crystal & symmetry & system & functional & remark & result & expt. \\
\hline
HgCdS$_2$ & P4/mmm, No. 123 & - & HSE03 & - & theoretical band gap 0.00 eV & - \\
Mo$_3$Nb$_3$SiGe & R3, No. 146 & - & r²SCAN & - & K$_0$ 223 GPa & - \\
AgHg2GaS4 & I-42m & - & HSE & - & theoretical E$_g$^dir 1.216 eV & - \\
Ca2HgO3 & P-3m1 & - & DFT-LDA & - & theoretical E$_g$^dir 1.640 eV & - \\
GaCoRuZr & F$\bar{4}$3m, No. 216 & - & PET-OMat-S (machine-learned potential) & without LO-TO splitting & highest phonon wavenumber at q = 0 (without LO–TO splitting) 216 1/cm & - \\
WMoZrN$_3$ & Imm2, No. 44 & - & AM05 & - & electronic density of states near the Fermi level (within about 0.2 eV) 0.494 states/eV per atom & - \\
Ta$_2$CaO$_6$ & P4/mmm, No. 123 & - & revTPSS & - & volume 13.6 Å³ per atom & Ta2CaO6 (Pnma): volume 12.41 Å³/atom (diffraction) \\
Ga$_3$B$_3$As$_4$Sb$_2$ & P3m1, No. 156 & -3.6% equibiaxial strain in (0001), other strain components zero & GAM & - & ΔE vs. the undeformed cell 28.93 meV per atom; half-trace of the in-plane stress tensor (compression negative) -6.463 GPa & - \\